DFT results

Crystal; Symmetry; Case; Method; Remark; Result; experiment
AlIn2As2Sb; No. 44; -; PBE; -; "lattice parameter a 4.352 Å; b 4.385 Å; length of lattice vector c 18.54 Å; density 4.960 g/cc; mean distance to the closest neighbouring atom 2.631 Å; d_min(Al–first shell) 2.548 Å"; -
Ga5InTe6; -; 2D slab, biaxial in-plane strain ε = +1.2%; CHGNet 0.3.0+D3(BJ) (machine-learned potential); -; "strain energy per atom 0.633 meV atom⁻¹; mean in-plane 2D stress (positive = tensile) 0.226 N/m"; -
tetragonal tungsten trioxide; No. 129; -; PET-OMAD-S (machine-learned potential); -; elastic stiffness coefficient c44 57.97 GPa; -
BiSbSTe2; -; 2D slab; revPBE; -; E_vac − E_CBM 4.3 eV; -
VBiS4; No. 187; -; LDA; -; magnetic moment 0.1 μB per atom; -
Ga3Ni9Mo2; No. 164; -; PBE; -; max. atomic spin moment ms 0.000 μB; -
L12 yttrium trialuminide; -; -; PBEsol; -; "density 3.748 g/cc; mean distance to the closest neighbouring atom 2.985 Å; lattice parameter a 4.222 Å; mean Y-site bond distance (CN = 12) 2.985 Å"; YAl3 (phase not stated): density 3.613 g/cm³ (X-ray density)
SnMgO2; No. 107; -; PBE+D3(BJ); -; bulk elastic modulus 68 GPa; -
ZnAuSc; No. 63; -; PBEsol; -; formation enthalpy -0.6 eV atom⁻¹; -
Cs2BiSbTe4; C2/m; -; PBE0; -; calculated bandgap energy 1.9 eV; -
Ti3SiGe4; No. 156; -; r2SCAN; -; V/N 24 Å^3/atom; -
ordered Pd2Ge0.5Si0.5; No. 174; under biaxial strain of -1.5% in the (0001) plane; PBEsol; -; V/N 14 Å^3/atom; -
indium antimonide (InSb); No. 123; -; PBEsol; -; "electronic DOS in a window of about ±0.2 eV centered on the Fermi energy 0.500 states/eV per atom; average vF 9.969 10⁵ m/s"; -
MnCoPd3Ni3; P4mm; -; PET-OMat-S (machine-learned potential); -; "arithmetic mean of the Voigt and Reuss shear moduli 72.78 GPa; Young's modulus (Voigt–Reuss–Hill average) 188.4 GPa; elastic stiffness coefficient c11 215.8 GPa; elastic stiffness coefficient c12 123.0 GPa; elastic stiffness coefficient c13 124.0 GPa; elastic stiffness coefficient c33 201.7 GPa"; -
SnAlNiMn; No. 216; -; AM05; -; formation enthalpy 0.1 eV atom⁻¹; -
SnPbSeTe; No. 123; +1.5% [100] uniaxial strain; PET-MAD-S 1.6 (machine-learned potential); -; V/N 32 Å^3/atom; -
Ti2AlN; P63/mmc; -3% biaxial strain in the (0001) plane; PBE; -; "electronic DOS in a window of about ±0.2 eV centered on the Fermi energy 0.450 states/eV per atom; strain energy per atom 26.78 meV atom⁻¹; avg. in-plane stress (+ = tension) -11.42 GPa"; -
alpha-tin; No. 227; +0.8% [001] uniaxial strain; GFN1-xTB (tight binding); -; "strain energy per atom 0.259 meV atom⁻¹; σ (uniaxial, tension positive) 0.278 GPa"; -
Nb3HfO8; No. 8; -; PET-OMat-S (machine-learned potential); without LO-TO splitting; maximum zone-center phonon frequency (no LO-TO splitting) 789 cm-1; -
CoCu2; P-3m1; -; EAM (force field); without LO-TO splitting; maximum zone-center phonon frequency (no LO-TO splitting) 255 cm-1; -
SrFCl; No. 129; constrained to the BaFCl lattice; optB88-vdW; -; calculated bandgap energy 4.9 eV; -
indium monotelluride (InTe); -; 2D slab; PBE; -; E_vac − E_CBM 4.0 eV; -
Zn2MgTe3; No. 156; under biaxial strain of -1.6% in the (11-20) plane; PET-OMat-S (machine-learned potential); -; V/N 31 Å^3/atom; -
AgInIr4O8; F-43m; -; SevenNet-0 (machine-learned potential); -; bulk elastic modulus 111 GPa; -
Sn2RbPCl6; No. 123; under biaxial strain of -1.2% in the (100) plane; PBEsol; -; V/N 30 Å^3/atom; -
Sc3BiN4; No. 12; -; PET-OMAD-S (machine-learned potential); -; lowest zone-center optical phonon frequency (negative if imaginary) 87.63 cm-1; -
ordered MnP0.5As0.5; No. 31; under biaxial strain of -3% in the (001) plane; PBEsol; doubtful; strain energy per atom 23.07 meV atom⁻¹; -
cubic SrZrO3; Pm-3m; -; GW (G0W0@PBE); -; calculated bandgap energy 4.9 eV; -
rock-salt NaBr; Fm-3m; at 1.5 GPa; HSE06@PBE; -; calculated bandgap energy 5.5 eV; NaBr (Fm-3m) at ambient pressure: band gap 7.1 eV
cobalt(II) selenide (CoSe); No. 194; P = 2 GPa; LDA; -; V/N 14 Å^3/atom; CoSe (P63/mmc) at ambient pressure: volume 15.12 Å³/atom (diffraction)
CdY2S4 thiospinel; -; under biaxial strain of +1.5% in the (001) plane; r2SCAN; -; static dielectric constant κ 13; -
NiCo6Fe2Si3; No. 139; -; PBE; -; magnetic moment 1.0 μB per atom; -